Sb4Se5S, sheet | DFT (PBEsol) | orientationally averaged effective hole mass (harmonic average) 0.564 m_e | mixing energy relative to isostructural Sb₂S₃ and Sb₂Se₃ sheets -2.29 meV atom⁻¹
AsBiSe₃ (R3m) | r²SCAN+rVV10 | orientationally averaged effective hole mass (harmonic average) 0.715 m_e
Bi₃GaO₆ (P2₁/c) | DFT (PBEsol) (remark: doubtful) | orientationally averaged effective hole mass (harmonic average) 1.504 m_e
Ba₂CdP₂ (Ibam) | r2SCAN meta-GGA (remark: doubtful) | orientationally averaged effective hole mass (harmonic average) 0.587 m_e
AgAuHgO₄ (P1̄) | r2SCAN meta-GGA (remark: doubtful) | orientationally averaged effective hole mass (harmonic average) 2.186 m_e
Ba2HgP2 (Cmc21) | DFT (PBEsol) | orientationally averaged effective hole mass (harmonic average) 0.279 m_e
Rb2SrZn2SeS3 (Cm) | HLE16 (remark: doubtful) | orientationally averaged effective hole mass (harmonic average) 1.476 m_e
BeGeLi₂Se₄ (I4̄) | HSE03 | orientationally averaged effective hole mass (harmonic average) 0.464 m_e
ordered Mg₀.₁Zn₀.₃Cd₀.₆S₀.₂Te₀.₈ (P1) | DFT (PBEsol) (remark: doubtful: it relaxed to a cell whose proportions differ from the given one's by over 8%) | orientationally averaged effective hole mass (harmonic average) 0.420 m_e | mixing energy relative to Mg₂Cd₃STe₄ and Zn₂Cd₃STe₄ in the Imm2 structure 1.381 meV atom⁻¹
ordered Zn₀.₅Cd₀.₅O₂ (P2₁/c) | r2SCAN meta-GGA | orientationally averaged effective hole mass (harmonic average) 1.167 m_e
BiLa₂O₈Sb (I4̄) | r2SCAN meta-GGA (remark: doubtful) | orientationally averaged effective hole mass (harmonic average) 3.750 m_e
In4Se3S (P2/m), sheet, 1 layer | HSE06+D3 (remark: doubtful) | orientationally averaged effective hole mass (harmonic average) 3.860 m_e
β-InSe (P63/mmc) | r²SCAN+D3(BJ) | orientationally averaged effective hole mass (harmonic average) 0.230 m_e; vs expt.: InSe (3-layer polytype, R3m): hole mass = 0.73 m_e (in the basal plane, photoluminescence of acceptor levels)
FGaS (Pnnm), two-dimensional structure, layer count 2 | rVV10 (remark: doubtful) | orientationally averaged effective hole mass (harmonic average) 2.948 m_e
Ge₂P₆SiZn₃ (C2) | GLLB-SC | orientationally averaged effective hole mass (harmonic average) 0.242 m_e
RaCaScSbO6 (F-43m) | DFT (PBEsol) (remark: doubtful) | orientationally averaged effective hole mass (harmonic average) 1.207 m_e